Computed values

Crystal  Space group  expt.  Method  Result
PtFe<sub>3</sub>  No. 123  PtFe3 (Pm-3m): volume 14.49 Å³/atom (diffraction)  GGA-PBEsol  atomic volume 12.4 Å3/atom
Mo<sub>2</sub>PtAg  No. 25  -  PET-OMat-S (machine-learned potential)  min. optical phonon freq. at Γ (imag. as negative) 63.53 cm^-1